Relaxed structures from a DFT study of Ba on Sc's site in Sc2O3 (Ia-3)

They can include metastable forms and reference structures, such as a clean host or a free molecule. Learned potentials proposed many of the starting structures, and made any amorphous part.

A periodic cell (BaO48Sc31, charge -1), relaxed in DD-RSH-CAM:
80
Lattice="0 0 -9.8336 0 9.8336 0 9.8336 0 0" pbc="T T T"
Sc 7.389 7.05 -9.787
Sc 2.506 7.629 -9.795
Ba 0.24 0.241 -9.593
O 3.432 1.265 -8.899
O 6.248 3.639 -8.894
O 1.393 6.095 -8.9
O 8.3 8.47 -8.668
O 0.935 3.432 -8.569
O 3.622 3.977 -8.466
O 5.864 6.283 -8.519
O 4.065 8.437 -8.536
O 6.094 0.933 -8.441
O 8.539 1.676 -8.352
O 8.534 5.796 -8.437
O 1.481 8.539 -8.158
Sc 4.875 2.446 -7.732
Sc 9.796 7.31 -7.645
Sc 2.102 4.876 -7.387
Sc 7.01 4.895 -7.372
Sc 7.629 0.039 -7.328
Sc 2.862 9.766 -7.329
Sc 9.766 2.506 -6.971
Sc 4.95 7.365 -7.007
O 1.265 0.935 -6.402
O 3.623 5.843 -6.314
O 6.205 8.892 -6.258
O 3.976 1.367 -6.212
O 5.843 3.52 -6.211
O 8.515 4.01 -6.246
O 0.939 6.25 -6.195
O 8.882 8.435 -6.141
O 1.367 3.622 -5.857
O 8.438 1.298 -5.768
O 6.31 6.205 -5.841
O 3.587 8.516 -5.825
Sc 2.446 2.102 -4.959
Sc 7.364 2.827 -4.884
Sc 4.916 4.917 -4.918
Sc 9.832 4.937 -4.897
Sc 2.462 7.01 -4.939
Sc 7.397 7.729 -4.877
Sc 4.937 9.832 -4.897
Sc 9.831 9.826 -4.929
O 6.282 1.315 -3.969
O 3.52 3.623 -3.991
O 8.464 6.222 -3.952
O 1.397 8.534 -4.038
O 0.933 1.393 -3.739
O 3.638 0.94 -3.585
O 8.892 3.576 -3.628
O 1.314 5.864 -3.551
O 3.992 6.31 -3.629
O 5.882 8.465 -3.611
O 6.204 3.992 -3.524
O 8.565 8.895 -3.487
Sc 4.895 2.462 -2.823
Sc 0.047 7.389 -2.783
Sc 2.827 4.95 -2.469
Sc 2.189 9.797 -2.525
Sc 7.05 0.048 -2.444
Sc 7.728 4.957 -2.437
Sc 0.039 2.506 -2.204
Sc 4.957 7.397 -2.105
O 8.47 1.166 -1.533
O 1.298 4.065 -1.396
O 6.222 5.882 -1.37
O 1.166 8.301 -1.364
O 3.692 8.882 -1.399
O 5.795 1.397 -1.299
O 1.675 1.482 -1.294
O 4.009 3.587 -1.318
O 8.895 6.346 -1.269
O 8.435 3.693 -0.952
O 3.576 6.206 -0.942
O 6.346 8.565 -0.939
Sc 2.505 2.863 -0.067
Sc 7.31 2.19 -0.037
Sc 4.937 4.938 -0.002
Sc 9.825 4.905 -0.002
Sc 4.904 9.831 -0.008

A periodic cell (BaO48Sc31, net moment 1 μB), relaxed in DD-RSH-CAM with forces of up to 0.16 eV/Å left:
80
Lattice="0 0 -9.8336 0 9.8336 0 9.8336 0 0" pbc="T T T"
Sc 7.355 7.047 -9.807
Ba 0.221 0.172 -9.603
O 3.418 1.261 -8.904
O 6.239 3.627 -8.911
O 1.414 6.244 -8.849
O 8.264 8.451 -8.653
O 0.929 3.522 -8.577
O 4.016 8.45 -8.561
O 6.089 0.939 -8.453
O 3.608 3.982 -8.479
O 8.508 5.769 -8.457
O 5.842 6.277 -8.537
O 8.559 1.657 -8.385
O 1.423 8.371 -8.125
Sc 4.867 2.455 -7.75
Sc 9.633 7.238 -7.576
Sc 2.104 4.886 -7.365
Sc 6.982 4.872 -7.381
Sc 7.606 0.051 -7.331
Sc 2.906 9.791 -7.317
Sc 9.756 2.511 -7.003
Sc 4.938 7.361 -7.026
O 1.251 0.88 -6.489
O 8.504 4.006 -6.258
O 3.614 5.846 -6.318
O 6.19 8.889 -6.27
O 3.968 1.353 -6.231
O 5.828 3.51 -6.224
O 0.906 6.222 -6.188
O 8.844 8.431 -6.136
O 1.368 3.599 -5.875
O 6.301 6.2 -5.865
O 8.441 1.301 -5.792
O 3.582 8.514 -5.84
Sc 2.452 2.104 -4.968
Sc 7.359 2.818 -4.897
Sc 4.911 4.913 -4.929
Sc 9.825 4.909 -4.889
Sc 2.447 7.008 -4.949
Sc 7.372 7.719 -4.875
Sc 4.94 9.825 -4.899
Sc 9.823 9.822 -4.946
O 1.383 8.531 -4.062
O 6.283 1.308 -3.977
O 3.514 3.614 -4.009
O 8.454 6.214 -3.962
O 0.938 1.393 -3.763
O 3.634 0.941 -3.6
O 8.877 3.558 -3.626
O 1.309 5.859 -3.559
O 3.985 6.306 -3.647
O 5.881 8.463 -3.62
O 6.197 3.986 -3.535
O 8.563 8.894 -3.499
Sc 4.894 2.457 -2.833
Sc 0.039 7.383 -2.809
Sc 2.177 9.802 -2.561
Sc 7.057 0.05 -2.456
Sc 2.82 4.932 -2.5
Sc 7.719 4.952 -2.455
Sc 0.037 2.496 -2.203
Sc 4.97 7.387 -2.141
O 8.49 1.146 -1.515
O 1.296 4.075 -1.394
O 6.215 5.877 -1.387
O 1.177 8.3 -1.395
O 3.696 8.876 -1.43
O 5.804 1.394 -1.314
O 1.643 1.464 -1.288
O 3.994 3.576 -1.331
O 8.887 6.359 -1.275
O 8.443 3.698 -0.955
O 3.572 6.194 -0.979
O 6.343 8.566 -0.954
Sc 2.489 2.864 -0.075
Sc 2.58 7.638 -0.083
Sc 4.907 0.01 -0.029
Sc 7.316 2.183 -0.05
Sc 4.93 4.922 -0.018
Sc 9.801 4.912 -0.038

A periodic cell (BaO48Sc31, charge +3, net moment 4 μB), relaxed in DD-RSH-CAM:
80
Lattice="0 0 -9.8336 0 9.8336 0 9.8336 0 0" pbc="T T T"
Sc 2.567 2.918 -9.827
Sc 9.83 4.899 -9.824
Sc 7.363 7.021 -9.814
Ba 0.114 0.122 -9.739
O 3.446 1.274 -8.916
O 6.224 3.664 -8.895
O 1.364 6.204 -8.866
O 8.325 8.458 -8.668
O 0.922 3.434 -8.566
O 8.51 5.758 -8.465
O 5.851 6.308 -8.535
O 3.938 8.439 -8.545
O 6.193 0.988 -8.438
O 8.54 1.745 -8.436
O 3.615 3.999 -8.45
O 1.379 8.557 -8.069
Sc 4.882 2.481 -7.7
Sc 9.66 7.207 -7.591
Sc 2.107 4.915 -7.355
Sc 6.991 4.908 -7.354
Sc 2.906 0 -7.287
Sc 7.603 9.752 -7.259
Sc 4.904 7.343 -7.021
Sc 0.006 2.549 -6.914
O 1.266 0.915 -6.389
O 8.52 4.009 -6.269
O 3.609 5.845 -6.311
O 6.175 8.856 -6.279
O 3.984 1.38 -6.219
O 5.84 3.527 -6.221
O 0.925 6.251 -6.195
O 8.839 8.413 -6.103
O 8.443 1.29 -5.879
O 6.294 6.203 -5.851
O 1.379 3.623 -5.841
O 3.565 8.527 -5.832
Sc 2.487 2.113 -4.937
Sc 7.343 2.815 -4.931
Sc 4.911 4.916 -4.921
Sc 9.817 4.96 -4.912
Sc 2.458 6.998 -4.943
Sc 7.351 7.686 -4.865
Sc 4.93 9.828 -4.921
Sc 9.812 9.813 -4.915
O 1.362 8.507 -4.058
O 6.281 1.299 -4.001
O 3.525 3.61 -3.986
O 8.441 6.231 -3.944
O 8.882 3.587 -3.676
O 3.654 0.921 -3.595
O 1.002 1.384 -3.641
O 3.984 6.302 -3.638
O 5.867 8.457 -3.623
O 6.202 3.972 -3.546
O 1.299 5.842 -3.541
O 8.566 8.942 -3.411
Sc 4.893 2.466 -2.84
Sc 0.023 7.343 -2.788
Sc 2.262 9.651 -2.636
Sc 2.836 4.93 -2.5
Sc 7.69 4.947 -2.487
Sc 6.944 9.83 -2.523
Sc 0.087 2.658 -2.326
Sc 4.972 7.351 -2.136
O 8.495 1.296 -1.663
O 1.319 3.994 -1.386
O 6.225 5.865 -1.378
O 1.165 8.31 -1.374
O 3.713 8.843 -1.417
O 1.768 1.398 -1.314
O 5.801 1.366 -1.315
O 4.022 3.575 -1.305
O 8.898 6.266 -1.27
O 8.424 3.539 -1.022
O 3.565 6.186 -0.976
O 6.354 8.563 -0.944
Sc 7.112 2.256 -0.061
Sc 2.558 7.595 -0.075
Sc 4.923 4.965 -0.005
Sc 4.902 9.797 -0.015

A periodic cell (BaO48Sc31, charge +1, net moment 2 μB), relaxed in DD-RSH-CAM with forces of up to 0.10 eV/Å left:
80
Lattice="0 0 -9.8336 0 9.8336 0 9.8336 0 0" pbc="T T T"
Sc 7.363 7.05 -9.808
Ba 0.181 0.143 -9.689
O 3.376 1.276 -8.926
O 6.245 3.636 -8.899
O 1.376 6.22 -8.866
O 8.316 8.463 -8.674
O 0.942 3.502 -8.571
O 3.951 8.441 -8.551
O 3.621 4.002 -8.466
O 8.506 5.774 -8.458
O 5.847 6.297 -8.54
O 6.077 0.936 -8.446
O 8.58 1.631 -8.391
O 1.411 8.513 -8.069
Sc 4.889 2.469 -7.733
Sc 9.65 7.225 -7.591
Sc 2.089 4.903 -7.368
Sc 6.985 4.888 -7.374
Sc 2.915 0.001 -7.286
Sc 7.623 0.045 -7.328
Sc 9.763 2.507 -6.995
Sc 4.927 7.364 -7.024
O 1.268 0.907 -6.4
O 8.506 4.004 -6.267
O 3.61 5.848 -6.32
O 6.195 8.886 -6.281
O 3.978 1.385 -6.219
O 5.832 3.519 -6.223
O 0.911 6.236 -6.193
O 8.859 8.44 -6.138
O 1.364 3.606 -5.859
O 6.295 6.205 -5.862
O 8.448 1.302 -5.784
O 3.582 8.524 -5.828
Sc 2.46 6.989 -4.955
Sc 2.455 2.113 -4.937
Sc 7.342 2.82 -4.912
Sc 4.911 4.915 -4.926
Sc 9.823 4.915 -4.905
Sc 7.373 7.721 -4.885
Sc 4.961 9.831 -4.908
Sc 9.807 9.822 -4.925
O 1.379 8.508 -4.083
O 6.292 1.309 -3.973
O 3.521 3.61 -3.993
O 8.449 6.213 -3.967
O 3.652 0.922 -3.599
O 0.981 1.381 -3.626
O 8.857 3.563 -3.642
O 1.302 5.837 -3.555
O 3.979 6.299 -3.643
O 5.884 8.462 -3.62
O 6.192 3.989 -3.537
O 8.564 8.891 -3.488
Sc 4.904 2.454 -2.824
Sc 0.024 7.356 -2.816
Sc 2.245 9.656 -2.645
Sc 7.04 0.039 -2.457
Sc 2.817 4.914 -2.502
Sc 7.698 4.966 -2.459
Sc 9.754 2.558 -2.22
Sc 4.977 7.372 -2.145
O 8.476 1.156 -1.515
O 1.288 3.974 -1.403
O 6.221 5.884 -1.383
O 1.194 8.278 -1.416
O 3.708 8.846 -1.433
O 1.77 1.412 -1.329
O 5.798 1.385 -1.3
O 4.003 3.577 -1.315
O 8.891 6.349 -1.279
O 8.426 3.702 -0.965
O 3.57 6.175 -0.978
O 6.338 8.565 -0.941
Sc 2.565 7.596 -0.085
Sc 4.9 0 -0.029
Sc 7.298 2.184 -0.029
Sc 2.535 2.94 -0.004
Sc 4.952 4.935 -0.019
Sc 9.813 4.922 -0.021

A periodic cell (BaO48Sc31, charge +2, net moment 1 μB), relaxed in HSE06:
80
Lattice="0 0 -9.8336 0 9.8336 0 9.8336 0 0" pbc="T T T"
Sc 7.366 7.053 -9.8
Ba 0.186 0.188 -9.649
O 3.427 1.253 -8.951
O 6.219 3.652 -8.919
O 1.433 6.222 -8.844
O 8.312 8.465 -8.652
O 0.885 3.429 -8.582
O 4.041 8.466 -8.552
O 3.584 3.981 -8.476
O 5.848 6.295 -8.538
O 6.222 0.994 -8.405
O 8.399 1.673 -8.411
O 8.524 5.776 -8.445
O 1.425 8.397 -8.168
Sc 4.872 2.504 -7.735
Sc 9.667 7.244 -7.581
Sc 6.99 4.887 -7.38
Sc 2.101 4.872 -7.333
Sc 2.894 9.777 -7.314
Sc 7.642 9.777 -7.249
Sc 4.929 7.341 -7.02
Sc 9.777 2.523 -6.941
O 1.253 0.886 -6.407
O 3.981 1.362 -6.252
O 8.512 3.998 -6.265
O 3.61 5.824 -6.323
O 6.192 8.862 -6.281
O 5.823 3.514 -6.226
O 0.917 6.22 -6.185
O 8.867 8.417 -6.105
O 1.361 3.585 -5.855
O 6.307 6.193 -5.854
O 8.464 1.285 -5.796
O 3.571 8.513 -5.839
Sc 2.504 2.102 -4.965
Sc 7.34 2.817 -4.907
Sc 4.917 4.918 -4.919
Sc 9.818 4.925 -4.888
Sc 2.456 6.991 -4.95
Sc 7.364 7.694 -4.854
Sc 4.948 9.819 -4.912
Sc 9.813 9.789 -4.915
O 1.391 8.525 -4.062
O 6.294 1.299 -3.989
O 3.513 3.611 -4.013
O 8.45 6.214 -3.955
O 3.651 0.918 -3.618
O 0.992 1.434 -3.615
O 8.861 3.556 -3.644
O 3.982 6.308 -3.644
O 5.881 8.451 -3.623
O 6.192 3.983 -3.529
O 1.298 5.849 -3.542
O 8.576 8.897 -3.472
Sc 4.886 2.457 -2.846
Sc 0.036 7.368 -2.784
Sc 2.255 9.668 -2.594
Sc 7.051 0.037 -2.47
Sc 2.816 4.93 -2.495
Sc 7.693 4.984 -2.472
Sc 9.776 2.589 -2.193
Sc 4.982 7.365 -2.143
O 8.463 1.185 -1.524
O 1.67 1.426 -1.439
O 1.284 4.042 -1.371
O 6.213 5.882 -1.386
O 1.183 8.313 -1.373
O 3.731 8.869 -1.42
O 5.774 1.392 -1.313
O 3.997 3.572 -1.324
O 8.896 6.365 -1.259
O 8.416 3.732 -0.969
O 3.556 6.193 -0.975
O 6.364 8.577 -0.94
Sc 7.242 2.256 -0.17
Sc 2.522 2.896 -0.06
Sc 2.588 7.644 -0.06
Sc 4.924 4.949 -0.018
Sc 9.787 4.922 -0.022
Sc 4.922 9.815 -0.047

A periodic cell (BaO48Sc31, charge +2, net moment 3 μB), relaxed in DD-RSH-CAM:
80
Lattice="0 0 -9.8336 0 9.8336 0 9.8336 0 0" pbc="T T T"
Sc 7.355 7.031 -9.808
Ba 0.087 0.092 -9.745
O 3.45 1.277 -8.916
O 6.238 3.651 -8.916
O 1.378 6.215 -8.856
O 8.306 8.447 -8.655
O 0.919 3.448 -8.561
O 6.217 0.982 -8.457
O 3.615 3.998 -8.458
O 8.514 5.765 -8.46
O 5.845 6.296 -8.535
O 3.96 8.446 -8.546
O 8.538 1.751 -8.441
O 1.395 8.541 -8.089
Sc 4.91 2.474 -7.732
Sc 9.665 7.206 -7.589
Sc 2.104 4.911 -7.362
Sc 6.994 4.894 -7.374
Sc 2.918 0.002 -7.289
Sc 7.604 9.761 -7.268
Sc 4.913 7.343 -7.02
Sc 0 2.548 -6.92
O 1.275 0.92 -6.391
O 8.521 4.005 -6.262
O 3.609 5.844 -6.315
O 6.183 8.86 -6.276
O 3.996 1.379 -6.221
O 5.843 3.522 -6.227
O 0.92 6.24 -6.187
O 8.853 8.422 -6.122
O 8.445 1.292 -5.875
O 6.295 6.197 -5.855
O 1.377 3.615 -5.84
O 3.574 8.523 -5.832
Sc 2.473 2.104 -4.927
Sc 7.341 2.817 -4.923
Sc 4.912 4.913 -4.923
Sc 9.824 4.933 -4.891
Sc 2.463 6.994 -4.943
Sc 7.368 7.694 -4.862
Sc 4.945 9.825 -4.904
Sc 9.814 9.815 -4.917
O 1.377 8.514 -4.071
O 6.295 1.302 -3.991
O 3.52 3.609 -3.994
O 8.453 6.216 -3.956
O 8.858 3.561 -3.654
O 3.649 0.921 -3.597
O 0.979 1.378 -3.623
O 3.981 6.297 -3.64
O 5.88 8.454 -3.621
O 6.196 3.982 -3.54
O 1.301 5.845 -3.541
O 8.566 8.897 -3.482
Sc 4.892 2.464 -2.842
Sc 0.028 7.356 -2.806
Sc 2.247 9.667 -2.632
Sc 7.03 0.029 -2.481
Sc 2.817 4.913 -2.495
Sc 7.693 4.975 -2.468
Sc 9.76 2.568 -2.233
Sc 4.974 7.369 -2.143
O 8.447 1.182 -1.532
O 1.292 3.959 -1.393
O 6.215 5.882 -1.383
O 1.181 8.308 -1.39
O 3.714 8.854 -1.414
O 1.751 1.396 -1.292
O 5.764 1.377 -1.323
O 4.004 3.575 -1.314
O 8.897 6.355 -1.27
O 8.421 3.715 -0.984
O 3.559 6.184 -0.978
O 6.354 8.567 -0.939
Sc 7.205 2.249 -0.171
Sc 2.567 7.605 -0.076
Sc 2.548 2.919 0
Sc 4.932 4.947 -0.012
Sc 9.814 4.919 -0.023
Sc 4.92 9.815 -0.022
